* WP2 [Cmc21]: PBEsol lattice parameter a 3.152 Å, length of lattice vector b 11.14 Å, unit-cell parameter c 4.960 Å, mass density 9.372 g/cm3, mean nearest-neighbour (NN) spacing 2.268 Å, d$_{min}$(W–first shell) 2.475 Å; vs measured: a = 3.165, b = 11.16, c = 4.973 Å (diffraction, on the paper's own axes), density = 9.17 g/cm³ (MoP2 type)
* Ca3Al2N4 [C2/c], -2% uniaxial strain along [001]: PBE lattice parameter a 10.69 Å, length of lattice vector b 8.327 Å, unit-cell parameter c 5.432 Å, mass density 3.165 g/cm3, mean nearest-neighbour (NN) spacing 2.088 Å, d$_{min}$(Al–first shell) 1.893 Å; vs measured: unstrained Ca3Al2N4 (monoclinic, second polymorph): density = 3.166 g/cm³ (single crystal, calculated from X-ray cell)
* HfNb$_2$WN$_4$ [Pmm2]: PBEsol lattice parameter a 2.957 Å, length of lattice vector b 5.562 Å, unit-cell parameter c 5.107 Å, mass density 11.95 g/cm3, mean nearest-neighbour (NN) spacing 2.170 Å, d$_{min}$(Nb–first shell) 2.182 Å
* OsRuAs$_4$ [P2/m]: PBE lattice parameter a 5.478 Å, length of lattice vector b 3.030 Å, unit-cell parameter c 6.246 Å, mass density 9.466 g/cm3, mean nearest-neighbour (NN) spacing 2.465 Å, β (conventional cell) 90.07 °
* rutile VO2 [P42/mnm]: PBEsol lattice parameter a 4.540 Å, unit-cell parameter c 2.806 Å, mass density 4.762 g/cm3, mean nearest-neighbour (NN) spacing 1.907 Å, d$_{min}$(O–first shell) 1.907 Å, maximum first-shell O–neighbour separation r$_{max}$ 1.919 Å; vs measured: a = 4.53, c = 2.869 Å (rutile, tetragonal high-temperature phase), density = 4.65 g/cm³ (tetragonal, theoretical density)
* FeCo4Ni [P3m1], +1% biaxial strain in the (0001) plane: PBEsol lattice parameter a 2.490 Å, unit-cell parameter c 12.00 Å, mass density 9.032 g/cm3, mean nearest-neighbour (NN) spacing 2.443 Å, d$_{min}$(Co–first shell) 2.428 Å, maximum first-shell Co–neighbour separation r$_{max}$ 2.516 Å
* Mg$_{10}$ZnPb [P$\bar{6}$2m], (0001)-plane biaxial strain: +1.5%: PBEsol lattice parameter a 5.578 Å, unit-cell parameter c 10.01 Å, mass density 3.175 g/cm3, mean nearest-neighbour (NN) spacing 3.064 Å, d$_{min}$(Zn–first shell) 3.009 Å, maximum first-shell Zn–neighbour separation r$_{max}$ 3.220 Å
* LiInBr$_2$I$_2$ [P2/m]: PBE+D3(BJ) lattice parameter a 6.640 Å, length of lattice vector b 4.086 Å, unit-cell parameter c 6.857 Å, mass density 4.814 g/cm3, mean nearest-neighbour (NN) spacing 2.769 Å, β (conventional cell) 97.03 °
* InGa3As2Sb2 [Cmm2]: PBE lattice parameter a 8.595 Å, length of lattice vector b 8.636 Å, unit-cell parameter c 6.108 Å, mass density 5.254 g/cm3, mean nearest-neighbour (NN) spacing 2.595 Å, d$_{min}$(In–first shell) 2.674 Å
* orthorhombic NiGe [Pnma], -2.25% [100] uniaxial strain: PBE lattice parameter a 5.269 Å, length of lattice vector b 3.532 Å, unit-cell parameter c 5.859 Å, mass density 8.000 g/cm3, mean nearest-neighbour (NN) spacing 2.346 Å, d$_{min}$(Ge–first shell) 2.346 Å; vs measured: NiGe (Pnma): a = 5.381, b = 3.428, c = 5.811 Å (on the paper's own axes)
* ordered Hf$_{0.25}$Zr$_{0.25}$Ti$_{0.5}$Si [Pm], +1.5% [001] uniaxial strain: PBE lattice parameter a 5.150 Å, length of lattice vector b 3.696 Å, unit-cell parameter c 6.882 Å, mass density 6.058 g/cm3, mean nearest-neighbour (NN) spacing 2.542 Å, d$_{min}$(Hf–first shell) 2.664 Å
* Mn$_4$Rh$_2$C [Fd$\bar{3}$m]: PBE lattice parameter a 11.17 Å